{"compound": "silver pyrotungstate (Ag2W2O7)", "space_group": "Fd-3m", "method": "a learned potential, on a structure that the potential relaxed and DFT didn't", "volume by a learned potential, on a structure that it relaxed and DFT didn't [Å³ per atom]": 12.34, "formation energy by a learned potential, on a structure that it relaxed and DFT didn't [eV per atom]": -1.493, "energy above rivals by a learned potential, on a structure that it relaxed and DFT didn't [meV per atom]": 184, "measured": "Ag2W2O7 (P-1): volume 13.88 Å³/atom (diffraction)"}
{"compound": "Fe9Si13O38H9N", "space_group": "P1", "system": "scheme: MBD-FI, parts: layers", "method": "HSE06 without dispersion (on r²SCAN+U+rVV10's structures)", "exfoliation energy in HSE06 without a dispersion term [meV/Å²]": -0.2}
{"compound": "Na3Ca2NbO6", "space_group": "Fddd", "method": "r2SCAN", "density [g/cm³]": 3.70, "energy above competing phases [meV/atom]": -9, "cohesive energy [eV/atom]": 5.28}
{"compound": "AlCu3SiSe5", "space_group": "Cc", "method": "HSE06", "formation energy [eV/atom]": -0.51}
{"compound": "TaNi2Pd", "space_group": "P21/m", "method": "r2SCAN", "bulk modulus [GPa]": 235}
{"compound": "Mo3K7O13", "space_group": "P-1", "method": "r²SCAN+U", "shear modulus [GPa]": 12, "Young's modulus [GPa]": 31}
{"compound": "RhMgLiSi", "space_group": "F-43m", "method": "r2SCAN", "volume [Å³/atom]": 13.6}
{"compound": "SrBaGeO4", "space_group": "P2_12_12_1", "method": "r2SCAN", "density [g/cm³]": 5.47, "energy above competing phases [meV/atom]": -13, "cohesive energy [eV/atom]": 5.47}
{"compound": "Al2CuLiS4", "space_group": "I-4", "method": "r2SCAN", "volume [Å³/atom]": 18.9}
{"compound": "MgSr4SiTe2Se", "space_group": "P6_3/mmc", "method": "r2SCAN", "formation energy [eV/atom]": -1.55}
{"compound": "orthorhombic dimanganese boride(010) surface", "method": "r2SCAN", "adsorption energy of H by r2SCAN [eV]": -0.81, "adsorption energy of N by r2SCAN [eV]": -1.20, "adsorption energy of H less that of N by r2SCAN [eV]": 0.39}
{"compound": "ferroelectric orthorhombic zirconium(IV) oxide", "method": "r2SCAN", "formation energy [eV/atom]": -3.73, "measured": "ZrO2 (phase not stated): formation enthalpy -1080 kJ/mol (298 K)"}